In the lab, Ca2Fe2O5 (Pnma) shows a = 5.39, b = 14.68, c = 5.64 Å (diffraction, on the paper's own axes).
Task: estimate the LDA result for brownmillerite-type Ca2Fe2O5.
Answer: lattice constant a 5.155 Å, lattice constant b 14.615 Å and lattice constant c 5.342 Å

As measured, Ba2GdInSe5 (Cmc21) has a band gap of 2.24 eV (diffuse reflectance).
Q: What does optB86b-vdW give for Ba2GdInSe5 (space group Cmc2_1)?
A: The calculated band gap is 1.0 eV.

Task: estimate the r2SCAN+D4 result for beta-CdP2 (space group P4_32_12).
Answer: static permittivity 11

Task: estimate the HSE06+D3 result for MnNb2O6 (space group Pbcn) (remark: D3 may have made this false; of the electrons alone, at long wavelengths).
Answer: refractive index 2.20 and birefringence 0.101

Experiment gives CuCl (F-43m) a zone-centre TO phonon of 155 cm⁻¹ (zincblende, infrared lattice spectra).
Q: What does revPBE give for nantokite (CuCl)?
A: The TO phonon at Γ is 108 cm⁻¹.

Task: estimate the PBE0 result for Ba6Al4(B6O13)(B6O14)(BO3)2 (space group P-1).
Answer: calculated band gap 7.0 eV

In experiments on BiFeO3 (R3c), the ordered moment is 3.8 μB (for Fe, approximate).
Task: estimate the AM05 result for R-phase BiFeO3.
Answer: spin moment of Fe 3.40 μB

Task: estimate the PBE result for MnBr2 (space group P-3m1).
Answer: volume 31 Å³/atom

Q: What does vdW-DF3-opt2 give for C15 NbCr2?
A: The net moment is 0.0 μB/atom.

Experimentally, Ti3SiC2 (P63/mmc) has a = 3.07, c = 17.67 Å.
Task: estimate the LAK result for Ti3SiC2 (space group P6_3/mmc).
Answer: lattice constant a 3.083 Å and lattice constant c 17.756 Å

Q: What does r2SCANh give for green phase BaTm2CuO5 (remark: 4f moments left out)?
A: The spin moment of Cu is 0.68 μB.

Q: What does r2SCAN+D3 give for Na2WO4 (space group Fd-3m)?
A: The electronic permittivity is 2.75.

Experiment gives PbCu2O2 (C2/c) a band gap of 1.7 eV (powder, optical measurement).
Q: What does optB86b-vdW give for PbCu2O2 (space group C2/c)?
A: The calculated band gap is 0.6 eV.

Task: estimate the HSE06+D3 result for β-K2CrO4.
Answer: calculated band gap 4.7 eV

Experimentally, Eu3Fe5O12 (Ia-3d) has a saturation moment per atom of 0.139 μB (garnet).
Q: What does LDA give for Eu3Fe5O12 (space group Ia-3d)?
A: The net moment is 0.6 μB/atom.

Experiment gives Tb (P63/mmc) a bulk modulus of 39.9 GPa (α, hcp, isothermal).
Task: estimate the AM05 result for hcp Tb (space group P63/mmc).
Answer: bulk modulus 41 GPa